compound & space group & system & functional & remark & result & experiment \\
\hline
iron cobalt sulfide (FeCoS2) & No. 115 & - & GAM & - & electronic density of states near the Fermi level (within about 0.4 eV) 0.611 states/eV per atom & - \\
MgNbCu4 intermetallic & No. 216 & - & optPBE-vdW & - & E_form 0.1 eV atom⁻¹ & - \\
calcium copper oxide (Ca3Cu2O5) & No. 71 & - & MACE-MPA-0 (machine-learned potential) & - & shear modulus (VRH average) 64.55 GPa; VRH-averaged elastic modulus E 163.7 GPa; polycrystalline Poisson's ratio ν (Hill average) 0.268; polycrystalline P-wave velocity 6.864 km/s; transverse wave speed cT in a polycrystalline solid 3.864 km/s; Debye temperature from elastic wave velocities 550.4 K & - \\
BaSrIn intermetallic & No. 216 & - & PET-MAD-S 1.6 (machine-learned potential) & - & lowest optical phonon frequency at Γ (imaginary shown as negative) 87.50 cm-1 & - \\
BaCa2O6Se & No. 148 & - & DFT-r2SCAN & - & V/N 14 Å^3/atom & - \\
BaSrCd4In2Ga2 & Amm2 & - & HISS & - & calculated band gap 0.0 eV & - \\
TaPd2 intermetallic & No. 63 & - & HISS+SOC & doubtful; without LO-TO splitting & highest Γ-point phonon frequency 232 cm-1 & - \\
Pt2Cu5Ni intermetallic & No. 139 & - & DFT-HSE06 & - & V/N 13 Å^3/atom & - \\
Mo3Se7TeW & No. 156 & at 4.5 GPa & DFT (LDA) & - & V/N 19 Å^3/atom & - \\
ordered Mo1.5W1.5Pt & No. 5 & - & HSEsol & - & calculated band gap 0.0 eV & - \\
CN3Nb4 & No. 164 & - & r²SCAN+SOC & - & electronic density of states near the Fermi level (within about 0.2 eV) 0.281 states/eV per atom & - \\
Li2In intermetallic & No. 139 & - & DFT-PBEsol & - & resistivity ρ at 300 K 12 μΩ·cm & - \\
strontium cobalt gold nitride (Sr2CoAuN) & No. 123 & - & PBEsol+DMFT & - & largest local d moment surviving at long times in the paramagnet 0.826 μB; largest instantaneous d-shell moment m_inst 1.675 μB; QP mass enhancement 2.112 & - \\
rubidium gold sulfide (RbAuS2) & No. 127 & - & DFT-r2SCAN & doubtful & hole effective mass mh* harmonically averaged over directions 0.999 m₀ & - \\
lead magnesium tin telluride (Pb2MgSnTe4) & No. 160 & - & DFT-HSE06 & - & a 4.482 angstrom; c-axis length 43.97 angstrom; calculated density 6.955 g cm⁻³; mean nearest-neighbor separation 3.135 angstrom; smallest first-neighbour distance of tellurium 3.009 angstrom; d_max from Te to its first coordination shell 3.279 angstrom & - \\
Ti6CuRu2Zn3 & Cmmm & - & DFT-PBEsol & - & electronic density of states near the Fermi level (within about 0.4 eV) 0.725 states/eV per atom; shear modulus (VRH average) 55.47 GPa; VRH-averaged elastic modulus E 148.7 GPa; highest Γ-point phonon frequency of the simulation cell 291.1 cm-1; mixing enthalpy with respect to P4/mmm Ti2RuZn and P4/mmm Ti2CuZn -2.101 meV/atom; polycrystalline Poisson's ratio ν (Hill average) 0.341 & - \\
silver gallium indium sulfide (Ag2GaInS4) & No. 82 & - & DFT-r2SCAN & - & E_form -0.6 eV atom⁻¹ & - \\
HgGeS & P3m1 & -2.4% biaxial strain in the (0001) plane & optB86b-vdW & - & strain energy 5.621 meV/atom; average in-plane stress (tensile positive) -1.536 GPa & - \\
La4RuAu intermetallic & No. 65 & - & DFT-HSE06 & doubtful: it includes the strain energy of another functional's geometry & E_form -0.4 eV atom⁻¹ & - \\
Ir5InAl4 & P4/mmm & - & DFT (LDA) & - & electronic density of states near the Fermi level (within about 0.2 eV) 0.243 states/eV per atom & - \\
Al2Te4Se & I4/m & - & DFT-r2SCAN & - & CBM effective mass 0.47 m₀ & - \\
Ba2BrClH2O2 & No. 156 & on the lattice of Sr2H2O2ClBr & OFR2 & - & calculated minimum vertical band gap 4.902 eV & - \\
tetragonal PbTiO3 & P4mm & - & DFT-r2SCAN & without LO-TO splitting & highest Γ-point phonon frequency 741 cm-1 & highest zone-centre phonon 626.8 cm⁻¹ (tetragonal perovskite, ceramic, 300 K, unpolarised Raman) \\
molybdenum monoarsenide (MoAs) & No. 187 & -2% uniaxial strain along [0001] & DFT-HSE06 & - & calculated band gap 0.0 eV & - \\
HfNb2Mo3 intermetallic & No. 65 & - & PET-OMat-S (machine-learned potential) & - & K0 187 GPa & - \\
calcium ruthenium cobalt arsenide (CaRuCoAs2) & No. 119 & - & DFT-r2SCAN & - & V/N 18 Å^3/atom & - \\
ordered AlP0.5As0.5 & No. 26 & at 4 GPa & DFT-PBEsol & - & lowest optical phonon frequency at Γ (imaginary shown as negative) 63.44 cm-1; mean κ_lat (T = 300 K) 34.05 W/(m·K); mean κ_lat of the monoisotopic crystal at T = 300 K 34.05 W/(m·K) & - \\
Ga6AlP3Sb4 & R3m & - & PET-OMAD-S (machine-learned potential) & - & E_form -0.2 eV atom⁻¹ & - \\
Ti2NbZn & I4/mmm & - & PBEsol+DMFT & - & calculated band gap 0.0 eV & - \\
Zr2Al & I4/mcm & - & PET-MAD-S 1.6 (machine-learned potential) & without LO-TO splitting & highest Γ-point phonon frequency 331 cm-1 & - \\
scandium copper silicide (ScCuSi) & No. 194 & - & DFT-r2SCAN & - & E_form -0.7 eV atom⁻¹ & - \\
ordered Ta1.75Nb0.25Mo & No. 139 & - & DFT-PBEsol & - & electronic density of states near the Fermi level (within about 0.4 eV) 0.923 states/eV per atom; shear modulus (VRH average) 69.82 GPa; VRH-averaged elastic modulus E 190.0 GPa; highest Γ-point phonon frequency of the simulation cell 230.7 cm-1; mixing enthalpy with respect to P4/mmm Ta2Mo and P4/mmm Nb2Mo 5.409 meV/atom; polycrystalline Poisson's ratio ν (Hill average) 0.361 & - \\